{"formula": "Sr2TcO4", "sg": "I4/mmm", "xc": "r²SCAN", "first-order pressure coefficient of the electronic gap [meV/GPa]": -22.9, "computed bandgap volume deformation potential α_V [eV]": 3.24, "computed change in the smallest direct energy gap per unit volumetric strain [eV]": 2.21, "fractional change in magnetic moment per fractional change in volume": 0.61, "K [GPa]": 142}
{"formula": "Y6RhAs2", "sg": "P-62m", "xc": "r²SCAN+rVV10", "resistivity–mean free path product along the worst axis [×10⁻¹⁶ Ω m²]": 76.8, "current spin polarization [%]": 38}
{"formula": "DyPd2In", "sg": "Fm-3m", "xc": "r²SCAN", "C11 [GPa]": 153, "C12 [GPa]": 98.1, "C44 [GPa]": 41.4}
{"formula": "BiAlO3", "sg": "C2/c", "xc": "r²SCAN shifted to the HSE06 gap + spin-orbit coupling", "refractive index along the b axis at 589 nm": 2.47, "589 nm refractive index for polarization 5° off the c-axis": 2.53, "refractive index (589 nm, nearly ⊥ bc plane)": 2.54}
{"formula": "BaCa2PtO5", "sg": "Immm", "xc": "HSE06", "computed E_g^dir [eV]": 2.39, "bandgap calculated with spin–orbit coupling (SOC) [eV]": 1.59, "computed SOC-corrected minimum direct gap [eV]": 2.43}
{"formula": "PdPuI6", "sg": "C2/m", "xc": "r²SCAN+rVV10", "nearest-neighbour bond length d(Pd–I) [angstrom]": 2.66, "nearest-neighbour bond length d(Pu–I) [angstrom]": 2.92}
{"formula": "C6H2CaO4S", "sg": "Pbcm", "xc": "r²SCAN+rVV10 shifted to the HSE06 gap", "a-axis refractive index at 589 nm": 2.03, "refractive index along the b axis at 589 nm": 1.68, "refractive index n_c at 589 nm": 2.15}
{"formula": "ZnMnGe2O6", "sg": "C2/c", "xc": "r²SCAN+U", "effective hole mass along the crystallographic c axis [m_e]": 4.2}
{"formula": "FeSiO3", "sg": "C2/c", "xc": "r²SCAN+U", "average Bader volume per Fe atom [Å3]": 10.3, "average Bader volume per Si atom [Å3]": 2.8, "average Bader volume per O atom [Å3]": 14.2}
{"formula": "beta-LiZnPO4·H2O", "xc": "r²SCAN shifted to the HSE06 gap", "a-axis refractive index at 589 nm": 1.57, "refractive index along the b axis at 589 nm": 1.58, "refractive index n_c at 589 nm": 1.57}
{"formula": "K2Zr(BO3)2", "sg": "R-3m", "xc": "r²SCAN shifted to the HSE06 gap", "absorption threshold for vertical transitions at α = 1 μm⁻¹ [eV]": 6.26, "computed absorption threshold measured from the band-gap energy [eV]": 0.96, "absorption threshold for vertical transitions at α = 10 μm⁻¹ [eV]": 6.47, "direct optical absorption coefficient α at λ = 589 nm [per μm]": 0.00, "maximum theoretical PV efficiency for a 0.5-micrometer-thick absorber (direct absorption only) [%]": 0.0}
{"formula": "SrCaMg2In4", "sg": "R-3m", "xc": "r²SCAN", "plasma energy ħω_p [eV]": 3.88, "v_F,rms [×10⁵ m/s]": 7.00, "ρλ [×10⁻¹⁶ Ω m²]": 24.5, "min. plasma freq. [eV]": 3.72, "maximum Drude plasma frequency [eV]": 3.96, "figure of merit ρλ along the optimal transport axis [×10⁻¹⁶ Ω m²]": 24.4}
{"formula": "CaY2F8", "sg": "Fmm2", "xc": "r²SCAN", "energy above the convex hull [meV/atom]": 52, "cohesive energy [eV atom⁻¹]": 5.95, "D_calc [g/cc]": 3.84}
{"formula": "La2BiN", "sg": "P4/nmm", "xc": "r²SCAN+rVV10", "absorption cross section per particle volume (C_abs/V) for a small sphere immersed in water, 400 to 700 nm [μm²/μm³]": 8.5, "absorption cross section per particle volume (C_abs/V) for a small sphere immersed in water, 700 to 1350 nm [μm²/μm³]": 2.6}
{"formula": "BaCaLaBiO6", "sg": "P42/nnm", "xc": "r²SCAN shifted to the HSE06 gap", "static refractive index n(0)": 2.02, "electronic part of the relative permittivity (ε_el)": 4.06, "index of refraction at 589 nm": 2.07, "long-wavelength birefringence": 0.035, "optical anisotropy Δn (589 nm)": 0.038, "reciprocal dispersive power": 27}
{"formula": "Li2CdSiS4", "sg": "I-4", "xc": "r²SCAN", "computed E_g^dir [eV]": 3.91, "experimental value": "Li2CdSiS4 (Pmn21): band gap = 3.76 eV"}
{"formula": "Ba2PmPaS6", "sg": "P21/c", "xc": "r²SCAN+rVV10", "remark": "4f levels left out", "computed electronic band gap [eV]": 2.3}
{"formula": "Ba2Pd3SnSb4", "sg": "P-4m2", "xc": "r²SCAN+rVV10", "density of states at the Fermi level with spin-orbit coupling [per eV per atom]": 0.33}
{"formula": "Cs3Pu2ZrSe6", "sg": "C2/m", "xc": "r²SCAN+rVV10", "ΔE_f [eV atom⁻¹]": -1.7}
{"formula": "CaLa2NpN4", "sg": "Fmm2", "xc": "r²SCAN", "effective mass of electrons [m_e]": 0.75}
{"formula": "LiPdPaTe3", "sg": "P21/m", "xc": "HSE06", "computed electronic band gap [eV]": 0.6}
{"formula": "Ca2As3", "sg": "P2/c", "xc": "r²SCAN + spin-orbit coupling", "valence-band spin-splitting energy [meV]": 0.00, "spin-splitting coefficient α_VB [eV Å]": 0.00, "spin splitting Δ_CB [meV]": 0.00, "coefficient α of the linear-in-k spin splitting in the conduction band [eV Å]": 0.00}
{"formula": "ZnGe2Br6", "sg": "C2/c", "xc": "r²SCAN+rVV10", "electron m* (∥ c) [m_e]": 0.17, "effective electron mass along a* [m_e]": 8.9, "electron effective mass along [010] [m_e]": 27}
{"formula": "HfRhAu2", "sg": "Pmmn", "xc": "r²SCAN", "incompressibility [GPa]": 190}
{"formula": "Sc4Ru2CuIn", "sg": "R-3m", "xc": "r²SCAN", "imaginary part of the interband dielectric function at 3 eV": 12, "imaginary part of the interband dielectric function at 5 eV": 8.7}
{"formula": "Eu3RuO7", "sg": "Cmcm", "case": "151Eu Mössbauer spectrum", "xc": "r²SCAN", "mean isomer shift δ with respect to EuF3 [mm/s]": 1.0}
{"formula": "LaZn2PN4", "sg": "I-42m", "xc": "r²SCAN", "E_g (r2SCAN, no SOC) [eV]": 2.28}
{"formula": "Fe2PdPt9", "sg": "P4/mmm", "xc": "r²SCAN", "nearest-neighbour bond length d(Fe–Pt) [angstrom]": 2.68, "NN Pt–Pt separation [angstrom]": 2.73, "nearest-neighbour bond length d(Pd–Pt) [angstrom]": 2.76}
{"formula": "Na4CuIn3O8", "sg": "C2/m", "xc": "r²SCAN", "mean atomic volume [Å³/atom]": 12}
{"formula": "AgZnScF6", "sg": "P-31c", "xc": "r²SCAN", "n(Ag 4d) per atom summed over filled states": 10, "occupied Ag 4d band center relative to the valence band maximum [eV]": -0.54, "n(Zn 3d) per atom summed over filled states": 10, "occupied Zn 3d band center relative to the valence band maximum [eV]": -4.55, "n(Sc 3d) per atom summed over filled states": 1.0, "occupied Sc 3d band center relative to the valence band maximum [eV]": -4.81}
{"formula": "Sr2Pd2GaAl", "sg": "Ibam", "xc": "r²SCAN", "bandwidth of hyperbolic dispersion [eV]": 0.29, "average interband dielectric loss factor ε″ over the 800–2500 nm band": 26}
{"formula": "PbVWO6", "sg": "C2", "xc": "r²SCAN+U", "zz component of the Pb electric-field-gradient tensor in its principal axis system [×10²¹ V/m²]": -7.76, "EFG asymmetry (Pb)": 0.30, "zz component of the V electric-field-gradient tensor in its principal axis system [×10²¹ V/m²]": 5.07, "EFG asymmetry (V)": 0.25, "magnitude of the V quadrupole coupling constant [MHz]": 6.37, "highest pure quadrupole resonance frequency of vanadium [MHz]": 1.36}